MACE-MPA-0 (machine-learned potential) gives gold iridium oxide (AuIrO₂) in P6₃/mmc (remark: without LO-TO splitting) a highest Γ-point phonon frequency of 481 cm⁻¹. PBEsol predicts that gold gallium oxide (AuGaO₂) in R3̄m has an E_f of -1.22 eV per atom. PBEsol+DMFT gives palladium cobalt indium antimonide (PdCo₂InSb) in P3m1 a calculated energy band gap of 0.00 eV. r2SCAN predicts that In7PAs5Sb in R3m (remark: doubtful; metallic, and in good metals electrons carry most of the heat; the lattice part leaves out scattering by electrons, so may be too high) has a lattice thermal conductivity κ_L along c at 300 K of 11.33 W/mK. HSE06 predicts that Cd₅OSe₄ in I4̄m2 (on the lattice of Cd5OS4) has a nearest-neighbor distance averaged over all atoms of 2.448 angstrom and an average Se-site bond length (4 nearest neighbors) of 2.560 angstrom. rigid-ion Morse (force field) gives ordered Mg₀.₇₅Zn₀.₂₅O in P4̄3m a volume of 12.0 Å3/atom. LDA predicts that silver cadmium aluminum selenide (AgCd₂AlSe₄) in I4̄2m (remark: without LO-TO splitting) has a highest Γ-point phonon frequency of 349 cm⁻¹. PET-MAD-S 1.6 (machine-learned potential) predicts that zircon lutetium vanadate has a volume of 12.7 Å3/atom. In experiments on LuVO4 (I41/amd), the volume is 12.80 Å³/atom (298 K, diffraction). rMS-RPBEl gives ordered CaAl₁.₅In₀.₅O₄ in Pm an E_f of -2.58 eV per atom. MACE-MPA-0 (machine-learned potential) gives intermetallic PdLiIn₂ in Fm3̄m a volume of 18.2 Å3/atom. r2SCAN gives BeK₂Rb₂AsP in R3m (-1% uniaxial strain along [11-20]) an ε_s of 7.8. PBEsol predicts that alpha-iron disilicide has a lowest zone-center optical phonon frequency (negative if imaginary) of 228.5 cm⁻¹.